First-principles data

crystal; symmetry; system; functional; remark; result; experimental value
InSe; I-4; -; vdW-DF3-opt2; -; atomic volume 28 Å³/atom; -
NaB3C; Pnma; -; r2SCAN; -; formation energy per atom -0.1 eV/atom; -
CrP2O7; P2_1, #4; -; r2SCAN+rVV10; -; "volumetric mass density 3.10 g/cm^3; E_coh per atom 5.37 eV/atom"; -
Na2NiFeO4; P2/m; -; r2SCAN+U; the magnetic order is undecided; "largest atom-resolved magnetic moment 3.93 Bohr magnetons; saturation magnetic polarisation Js 0.85 T; magnitude of the spin polarisation P at the Fermi energy 100 %; energy by which FM order is favored over the best competing order 1 meV per magnetic atom"; -
EuCrO2; P4/mmm, #123; -; r2SCAN; -; "volumetric mass density 7.53 g/cm^3; signed distance to the hull of all other phases (positive above) 55 meV/atom; E_coh per atom 5.42 eV/atom; electronic density of states at the Fermi level N(EF) 0.92 per eV per atom"; -
Fe3VS4; P6_3mc, #186; -; r2SCAN+rVV10; -; atomic volume 15 Å³/atom; -
LiLa2NiO6; R-3, #148; -; r2SCAN+U; -; calculated E_gap 0.0 eV; -
V3Fe2RuSb3; Imm2, #44; -; r2SCAN+rVV10; -; atomic volume 17 Å³/atom; -
PdSn4; Ccce, #68; compare: mixture; LDA; -; "LDA equilibrium volume 22.92 Å³/atom; E_f (LDA) -0.275 eV/atom"; volume = 23.55 Å³/atom (diffraction), formation enthalpy = -135 kJ/mol
Li2MnAlTe4; I-4, #82; -; PBE; -; formation energy per atom -0.5 eV/atom; -
strontium carbonate; P2_1/m, #11; -; r2SCAN; -; formation energy per atom -2.4 eV/atom; SrCO3 (strontianite, Pnma): formation enthalpy = -1218 kJ/mol (298 K)
RbPt4P; P4/mmm, #123; -; r2SCAN; -; calculated E_gap 0.0 eV; -
Li2RuSbO6; R-3, #148; -; r2SCAN; -; atomic volume 11 Å³/atom; -
PbFCl-type europium fluorobromide; -; -; r2SCAN; -; atomic volume 22 Å³/atom; -
germanium monohydride; I2_13, #199; -; HSE06; -; calculated lowest direct bandgap 3.77 eV; -
BaCaAlRuO6; P1, #1; -; r2SCAN; -; calculated lowest direct bandgap 0.98 eV; -
K2BaO2; I-42d; -; r2SCAN; -; "volumetric mass density 3.37 g/cm^3; signed distance to the hull of all other phases (positive above) 71 meV/atom; E_coh per atom 3.62 eV/atom"; -
CsCuO2; I4_1/amd, #141; -; PBE; -; formation energy per atom -1.0 eV/atom; -
GdGa2; I4_1/amd, #141; -; r2SCAN; -; formation energy per atom -0.7 eV/atom; GdGa2 (P6/mmm): formation enthalpy = -218.4 kJ/mol (high-temperature direct synthesis calorimetry)
NaBa2IO6; Fm-3m; -; HSE06; -; "calculated lowest direct bandgap 4.56 eV; volumetric mass density 5.94 g/cm^3"; -
sodium tetraiodoindate; P2/c, #13; -; r2SCAN+rVV10; -; formation energy per atom -0.8 eV/atom; -
Al2O2ClF; Pmmn, #59; -; r2SCAN+rVV10; -; formation energy per atom -3.1 eV/atom; -
RbGaRu2O6; P2_1/m, #11; no spin; r2SCAN+rVV10; -; "volumetric mass density 5.02 g/cm^3; E_coh per atom 4.88 eV/atom; electronic density of states at the Fermi level N(EF) 0.844 per eV per atom"; -
CsAuF2; I4/mcm, #140; -; r2SCAN; -; "volumetric mass density 6.57 g/cm^3; E_coh per atom 3.31 eV/atom"; -